DFT results

At the r2SCAN level, tetragonal BaSr2In2O6 (I4mm) (remark: has imaginary modes; without LO-TO splitting) shows an ω_max(Γ) of 616 cm^-1.
At the r2SCAN level, wurtzite ZnO (P63mc) shows a phonon cutoff frequency of 567 cm^-1, a highest longitudinal-optic mode frequency at the Brillouin zone centre of 567 cm^-1, a first moment of the normalized phonon density of states of 318 cm^-1, a Debye temperature from the mean phonon frequency of 610 K, a width of the largest phonon bandgap of 107 cm^-1 and a zero-point energy of 59.2 meV per atom. Experiment gives it a zone-centre LO phonon of 574 cm⁻¹ (wurtzite, A1, bulk sample, Raman spectroscopy) and a Debye temperature of 414 K (calorimetric, T→0 limit from published cryogenic heat capacities).
At the r2SCAN + SOC level, electrons in BiZnO3 (R3) (remark: The undoped crystal's own electrons and holes change the coefficient by 10 μV/K or more up to 10¹⁸ per cm³ at 600 K and up to 10¹⁹ at 900 K, and the second set's often at heavier doping and lower temperature too. Those values hang on the gap, and on giving electrons and holes the same relaxation time. r2SCAN usually makes a gap too narrow. HSE06 gives these bands a gap of 1.46 eV) shows a Seebeck coefficient at 900 K and a carrier concentration of 1e+18 cm⁻³ of -273 uV/K, a Seebeck coefficient at 900 K and a carrier concentration of 1e+19 cm⁻³ of -422 uV/K, a Seebeck coefficient at 900 K and a carrier concentration of 1e+20 cm⁻³ of -279 uV/K and a Seebeck coefficient at 900 K and a carrier concentration of 1e+21 cm⁻³ of -109 uV/K.
At the r2SCAN level, hexagonal Y3MgAlS7 (P63) shows a ⟨ħω_LO⟩ of 39 meV.
At the r2SCAN+U level, GaCrSbO6 (P42nm) (at 600 K) shows a wavenumber below which vibrational modes carry 50% of the heat current of 93 cm^-1 and a wavenumber below which vibrational modes carry 90% of the heat current of 236 cm^-1.
According to HSE06 + SOC, holes in Ca3In2P4 (Pnnm) has a Seebeck coefficient at 600 K and a carrier concentration of 1e+18 cm⁻³ of 486 uV/K, a Seebeck coefficient at 600 K and a carrier concentration of 1e+19 cm⁻³ of 294 uV/K, a Seebeck coefficient at 600 K and a carrier concentration of 1e+20 cm⁻³ of 142 uV/K and a Seebeck coefficient at 600 K and a carrier concentration of 1e+21 cm⁻³ of 62 uV/K.
At the r2SCAN level, C54 TiSi2 (Fddd) shows an orientation-averaged linear CTE (1000 K) of 11.2 ppm/K and an orientation-averaged linear CTE (1300 K) of 11.3 ppm/K.
According to r2SCAN+rVV10, monoclinic BiSb3Se6 (P21/m) (absolute temperature 300 K) has an a-axis lattice thermal conductivity of a single 100 nm grain of 0.44 W/(m·K), a lattice contribution to the thermal conductivity along b within one grain of size 100 nm of 0.94 W/(m·K) and a single-grain lattice thermal conductivity κ_l (c axis, 100 nm grain) of 0.23 W/(m·K).
According to HSE06, monoclinic Ag2CuMgF6 (P21/c) has an ε_inf of 2.58, an index of refraction of 1.61, a birefringence of 0.020, a below-gap reflectance of 0.054 and an electronic polarisability of 9.99 Å³ per formula unit.
According to r2SCAN, orthorhombic Nd2TiO5 (absolute temperature 300 K) has a lattice contribution to the thermal conductivity of 5.6 W/(m·K), a κ_lat without phonon-isotope scattering of 5.7 W/(m·K), a phonon thermal conductivity κ_ph in grains of size 100 nm of 3.4 W/(m·K), a lattice thermal diffusivity of 2.6 mm²/s, a constant-volume heat capacity of 2.20 MJ/(m³ K) and an anharmonic linewidth/frequency (heat-capacity-weighted, %) of 2.4.
At the r2SCAN+U level, MgMn(CO3)2 (R-3) (at 600 K) shows a lattice contribution to the thermal conductivity of 4.2 W/(m·K), a κ_lat without phonon-isotope scattering of 4.2 W/(m·K), a phonon thermal conductivity κ_ph in grains of size 100 nm of 3.7 W/(m·K), a lattice thermal diffusivity of 1.2 mm²/s, a constant-volume heat capacity of 3.48 MJ/(m³ K) and an anharmonic linewidth/frequency (heat-capacity-weighted, %) of 3.2.
According to r2SCAN + SOC, p-type conduction in orthorhombic BaLaCuTe2Se (Cmcm) (remark: The undoped crystal's own electrons and holes change the coefficient by 10 μV/K or more up to 10¹⁸ per cm³ at 900 K, and the second set's often at heavier doping and lower temperature too. Those values hang on the gap, and on giving electrons and holes the same relaxation time. r2SCAN usually makes a gap too narrow. HSE06 gives these bands a gap of 1.22 eV) has a maximum power factor per unit relaxation time (PF/τ) at room temperature of 5.5 ×10¹⁰ W/(m K² s), a maximum power factor per unit relaxation time (PF/τ) at 600 K of 15 ×10¹⁰ W/(m K² s) and a maximum power factor per unit relaxation time (PF/τ) at 900 K of 24 ×10¹⁰ W/(m K² s).